Calculated properties

| compound | symmetry | system | functional | remark | result | measured |
|---|---|---|---|---|---|---|
| PdSr₂O₃ | Immm, orthorhombic | N_O (next to 1 Pd), substitution level 1/15 | r2SCAN meta-GGA | - | calculated widest gap near the Fermi level 0.410 eV; calculated gap between filled and empty levels 0.410 eV | - |
| BiAl3O6 | R3 | - | PBEsol+D3 | - | calculated widest gap near the Fermi level 2.611 eV; calculated gap between filled and empty levels 2.611 eV | - |
| AlGaAsSb | P3m1, trigonal | As_Sb⁰, 36-site supercell | HSE06 hybrid DFT | - | calculated widest gap near the Fermi level 1.191 eV; calculated gap between filled and empty levels 1.191 eV | - |
| Ta₂YLaO₈ | P2, monoclinic | Cl_O (site 1 of 4), 12.5% Cl-doped | vdW-DF-C09 | - | calculated widest gap near the Fermi level 3.785 eV; calculated gap between filled and empty levels 0.077 eV | - |
| 3R-GaSe | - | Hg_Ga (site 2 of 2), substitution level 1/14 | DFT-LDA | - | calculated widest gap near the Fermi level 0.255 eV; calculated gap between filled and empty levels 0.000 eV | undoped GaSe (R3m): band gap = 2.01 eV (295 K, photoluminescence peak) |
| B₂AsSb | R3m, rhombohedral | - | r2SCAN+rVV10 | - | calculated widest gap near the Fermi level 0.774 eV; calculated gap between filled and empty levels 0.774 eV | - |
| ordered Ga₀.₂₅Al₀.₇₅N | P3m1, trigonal | - | DFT (PBE) | - | calculated widest gap near the Fermi level 3.442 eV; calculated gap between filled and empty levels 3.442 eV | Ga0.25Al0.75N (alloy, wurtzite, P63mc): band gap = 5.25 eV (film, 300 K, deep-UV photoluminescence) |
| AlBN₂ | P3m1, trigonal | Si_B (site 1 of 4), 8.33% Si-doped | HSEsol | doubtful: the moment doesn't fit the electron count, so bands are partly filled on this k-mesh | calculated widest gap near the Fermi level 5.122 eV; calculated gap between filled and empty levels 0.000 eV; net spin moment of the cell 0.555 μB; largest spin moment on one atom 0.073 μB | - |
| SiGe3O8 | C2 | neutral O vacancy (site 3 of 4), 24-atom cell | HSE06@PBE | - | calculated widest gap near the Fermi level 5.619 eV; calculated gap between filled and empty levels 5.619 eV | - |
| MgH2 | Imma | neutral H vacancy (2-fold site), 72-atom cell | B3LYP | doubtful | calculated widest gap near the Fermi level 2.233 eV | - |
| SiC₃ | R3m, rhombohedral | O_C (next to 3 C and 1 Si), -0.75% biaxial strain in the (0001) plane (cubic {111}), 1 in 21 substituted | revPBE | - | calculated widest gap near the Fermi level 0.511 eV; calculated gap between filled and empty levels 0.077 eV | - |
| WZ AlAs | - | Pb_Al, 5.56% Pb-doped | DFT-LDA | - | calculated widest gap near the Fermi level 0.586 eV; calculated gap between filled and empty levels 0.000 eV | undoped AlAs (F-43m): band gap = 2.16 eV (approximate) |
| ordered Ge₁.₅Si₁.₅N₄ | Imm2, orthorhombic | - | r2SCAN+rVV10 | - | calculated widest gap near the Fermi level 2.699 eV; calculated gap between filled and empty levels 2.699 eV | - |
| AlGa₂PAs₂ | Pm, monoclinic | Be_Al (next to 3 As and 1 P), substitution level 1/4 | RPBE | - | calculated widest gap near the Fermi level 0.839 eV; calculated gap between filled and empty levels 0.000 eV | - |
| Ag₂LiNaCl₄ | Pmm2, orthorhombic | - | PBE+D3(BJ) | - | calculated widest gap near the Fermi level 1.871 eV; calculated gap between filled and empty levels 1.871 eV | - |
| Cs3RbCl4 | Cmmm | neutral Cl interstitial, 32-atom cell | DFT (PBE) | - | calculated widest gap near the Fermi level 3.394 eV; calculated gap between filled and empty levels 0.653 eV | - |
| Ge₇Si₅ | P1, triclinic | Bi_Ge (next to 3 Ge and 1 Si), substitution level 1/21 | r2SCAN meta-GGA | - | calculated widest gap near the Fermi level 0.686 eV; calculated gap between filled and empty levels 0.000 eV | - |
| InGa5N6 | R3 | neutral N vacancy (site 3 of 4), 24-atom cell | DFT (PBEsol) | doubtful: the moment doesn't fit the electron count, so bands are partly filled on this k-mesh | calculated widest gap near the Fermi level 1.701 eV; calculated gap between filled and empty levels 0.000 eV | - |
| WTe₂ | - | freestanding sheet | r2SCAN+rVV10 | - | calculated widest gap near the Fermi level 1.385 eV; calculated gap between filled and empty levels 1.385 eV | - |
| ordered Sn₀.₅Ge₀.₅O₂ | Cmmm, orthorhombic | - | PBE0@PBE | - | calculated widest gap near the Fermi level 3.506 eV; calculated gap between filled and empty levels 3.506 eV | - |
| spinel Ga₂ZnO₄ | Fd3̄m, cubic | Oᵢ⁰, 28-site supercell | HSE06@PBE | - | calculated widest gap near the Fermi level 3.048 eV; calculated gap between filled and empty levels 3.048 eV | - |
| Al₅GaN₆ | Cm, monoclinic | Sn_Al (site 5 of 5), 6.67% Sn-doped | DFT-LDA | - | calculated widest gap near the Fermi level 2.864 eV; calculated gap between filled and empty levels 0.000 eV | - |
| Mg2ZnO3 | P-3m1 | - | DFT (PBEsol) | - | calculated widest gap near the Fermi level 3.089 eV; calculated gap between filled and empty levels 3.089 eV | - |
| ordered In₀.₅Ga₁.₅O₃ | Cm, monoclinic | V_Ga⁰ (site 3 of 3), 30-site supercell | DFT (PBE) | - | calculated widest gap near the Fermi level 1.393 eV; calculated gap between filled and empty levels 0.000 eV | In0.5Ga1.5O3 (alloy): band gap = 4.55 eV (PLD film) |